First-principles data

[PET-OMat-S (machine-learned potential)] nickel cyanamide (NiCN2) [#187], at 16 GPa: volume = 8.7 Å³/atom [experiment: NiCN2 (P63/mmc) at ambient pressure: volume 9.98 Å³/atom (293 K, diffraction)]
[optB86b-vdW] SrAlSi [Cmcm]: density of states within about 0.2 eV of the Fermi level = 0.508 states/eV per atom
[LDA] Rb3LuCl6 [#148]: volume = 31.1 Å³/atom
[PBEsol+SOC] CuIn2AsSe2 [#119], +3% biaxial strain in the (001) plane: lowest optical phonon at the zone centre (negative if imaginary) = 43.20 cm⁻¹
[HSE06+D3(BJ)] ordered HfS1.75Te0.25 [#6]: formation energy = -1.76 eV/atom
[r2SCAN+D3(BJ)] antimony(III) bromide (SbBr3) [#2], at 2 GPa: calculated band gap = 2.60 eV
[HSE06] V2MoCr [#225]: volume = 13.0 Å³/atom
[LDA] Cs2CdS2 [Ibam], +1.6% biaxial strain in the (010) plane: energy relative to the unstrained cell = 2.438 meV/atom, mean in-plane stress, positive in tension = 0.738 GPa